At the PBEsol level, delafossite silver aluminate [R-3m] shows a cell parameter a of 2.882 Å, a c of 18.27 Å, a ρ of 6.324 g cm⁻³, a mean nearest-neighbour (NN) spacing of 1.962 Å and a min. internuclear distance of 1.920 Å. When it is measured, a = 2.89, c = 18.27 Å (3-layer polytype, powder).

According to PBEsol, the point defect Fe(Ge) (site 1 of 2) in GeSiO4 [Pmmm] (x_Fe = 16.7%) has a cell parameter a of 2.788 Å, a lattice parameter b of 6.076 Å, a c of 6.089 Å, a ⟨d_NN⟩ (dopant site, 6-fold coordination) of 1.848 Å and a volumetric strain based on volume per atom of -0.596 %.

According to r²SCAN, the point defect O(N) (next to 3 Sn and 1 Zn) in zinc tin nitride (ZnSnN2) [R3m] (1/14 substitution) has a cell parameter a of 3.410 Å, a c of 16.42 Å, a ⟨d_NN⟩ (dopant site, 4-fold coordination) of 2.188 Å and a volumetric strain based on volume per atom of 1.093 %.

According to PBEsol, the point defect Pd(Pt) (site 1 of 2) in Pt2Ni2GeSi3 [Pm] (x_Pd = 12.5%) has a cell parameter a of 5.375 Å, a lattice parameter b of 3.475 Å, a c of 5.845 Å, a ⟨d_NN⟩ (dopant site, 10-fold coordination) of 2.634 Å and a volumetric strain based on volume per atom of -0.188 %.

According to PBE, ZrTi3Si4 [Pm] (ε_biaxial = -2.4%, strain plane (100) in the ordered-cell basis) has a cell parameter a of 5.168 Å, a lattice parameter b of 3.599 Å and a c of 6.514 Å.

According to PBE+D3(BJ), TaTi2SnSe8 [P2/m] has a cell parameter a of 6.420 Å, a lattice parameter b of 3.559 Å and a c of 11.81 Å.

At the PBEsol level, Ge7Si3 [Cm] shows a cell parameter a of 6.868 Å, a lattice parameter b of 3.966 Å and a c of 16.34 Å.

According to LDA, PtNiSi2 [P4mm] has a cell parameter a of 3.253 Å and a c of 4.824 Å.